Simulation summary

Experiment gives AlAs (F-43m) a smallest direct gap of 3.13 eV (Γ point). When AlAs [Pa-3] is calculated with r2SCAN+D3(BJ), the computed minimum direct energy gap is 0.822 eV.
When orthorhombic ordered Sn1.5Ge0.5SiN4 [Imm2, orthorhombic] (-0.8% equibiaxial strain in (010)) is calculated with PET-OMAD-S (machine-learned potential), the cell volume per atom is 11 Å³/atom.
Experimentally, InGaZnO4 (amorphous) has a density of 5.9 g/cm³ (film, X-ray reflectivity). When rhombohedral IGZO [R3m, rhombohedral] (+1.6% equibiaxial strain in (0001)) is calculated with DFT (PBE), the cell parameter a is 3.410 angstrom, the cell parameter along the c axis is 25.71 angstrom, the density is 6.040 g/cm^3, the mean nearest-neighbour distance is 2.014 angstrom, the shortest In–X distance (X in the first shell) is 2.228 angstrom and the longest In bond length in the first coordination shell is 2.236 angstrom.
We ran DFT (PBEsol) on hexagonal Sc2AuAgO4 [P-6m2, hexagonal] (at the lattice parameters of AgAuIn2O4) and found that its computed band gap is 1.4 eV.
When BeZnTe2 [P3m1] is calculated with HSE06@PBE, the computed minimum direct energy gap is 2.717 eV.
We ran DFT (PBEsol) on a 2D slab of WSeTe and found that its frequency of the lowest Γ-point optical mode (negative values denote imaginary frequencies) is 82.41 cm-1.
When rhombohedral In4BAsSb4 [R-3m, rhombohedral] is calculated with SCAN (remark: doubtful: it includes the strain energy of another functional's geometry), the formation energy is 0.2 eV per atom.
When SnMnNi2 (Fm-3m) is measured, the saturation moment per atom is 1.012 μB (saturation magnetisation). We ran r2SCAN meta-GGA on Heusler SnMnNi2 [Fm-3m, cubic] and found that its magnetization M is 1.1 Bohr magnetons per atom.
We ran DFT (PBEsol) on trigonal ordered Cd0.5Zn0.5S [P3m1, trigonal] (-3.6% strain applied along the [0001] axis) and found that its cell volume per atom is 22 Å³/atom.
When trigonal TiHf2O6 [P-3m1, trigonal] is calculated with HSE03, the computed minimum direct energy gap is 3.376 eV.
When monoclinic ordered Sc0.4In0.4Al0.2N [C2/m, monoclinic] is calculated with mBJ, the CBM effective mass is 0.66 mₑ.
When orthorhombic Sn2Nb [Fddd, orthorhombic] is calculated with r2SCAN meta-GGA, the DOS within ~0.4 eV of E_F is 0.481 states/eV per atom.
We ran DFT (PBEsol) on monoclinic Mo2WN3 [C2/m, monoclinic] and found that its cell volume per atom is 10 Å³/atom.
When inverse spinel Cd2SnO4 [Imma] is calculated with r2SCAN meta-GGA, the Hill-averaged shear modulus G_H is 41.43 GPa, the modulus of elasticity (Hill average) is 112.9 GPa, the relative energy vs. the Pbam polymorph is 29.12 meV/atom, the Poisson's ratio (Voigt–Reuss–Hill average) is 0.363 and the longitudinal sound speed in the polycrystalline material is 5.294 km/s.
When Hf2TiVO8 [P2] (-2.4% uniaxial strain along [010]) is calculated with DFT (PBEsol), the longest Hf bond length in the first coordination shell is 2.096 angstrom and the avg. transverse strain ε_T is 1.052 %.
When tetragonal hafnium orthosilicate [I4_1md, tetragonal] (at 15 gigapascals) is calculated with DFT-LDA, the direction-averaged hole mass m_h (harmonic mean) is 1.614 mₑ.
In the lab, ZnCO3 (R-3c) shows a density of 4.35 g/cm³ (smithsonite, mean specific gravity of gem material) and a = 4.66, c = 14.99 Å (smithsonite). We ran DFT (PBE) on calcite-type zinc carbonate and found that its density is 4.244 g/cm^3, its mean nearest-neighbour distance is 1.468 angstrom, its cell parameter a is 4.720 angstrom and its average nearest-neighbor distance at the 6-coordinate Zn site is 2.145 angstrom.
Experimentally, unstrained BaTiO3 (P4mm) has a smallest direct gap of 3.05 eV (298 K, optical absorption). When tetragonal BTO (+1% strain applied along the [100] axis) is calculated with GW (G0W0@PBE), the computed minimum direct energy gap is 3.756 eV.
We ran PBE+D3(BJ) on monoclinic ordered Sn0.25Ge0.5Si0.25O2 [C2/m, monoclinic] (+0.5% strain applied along the [001] axis) and found that its direction-averaged hole mass m_h (harmonic mean) is 1.460 mₑ.
We ran DFT (PBE) on PbCdS2 [P4/mmm] and found that its DOS within ~0.2 eV of E_F is 0.134 states/eV per atom, its Hill-averaged shear modulus G_H is 29.58 GPa, its modulus of elasticity (Hill average) is 75.80 GPa, its C11 is 95.52 GPa, its C12 is 50.63 GPa and its C13 is 27.08 GPa.
When cubic calcium zirconium oxide [Pm-3m, cubic] is calculated with PW91 (remark: doubtful), the direction-averaged hole mass m_h (harmonic mean) is 1.295 mₑ.
We ran revPBE+D3(BJ) on Sr2PbSnO6 [P4/mmm] (remark: doubtful) and found that its DOS within ~0.2 eV of E_F is 0.041 states/eV per atom.
When cubic HfFe2V [Fm-3m, cubic] is calculated with SevenNet-0 (machine-learned potential), the cell volume per atom is 14 Å³/atom.
When rhombohedral Nb2Ti2HfN5 [R3m, rhombohedral] is calculated with MACE-MPA-0 (machine-learned potential), the cell volume per atom is 11 Å³/atom.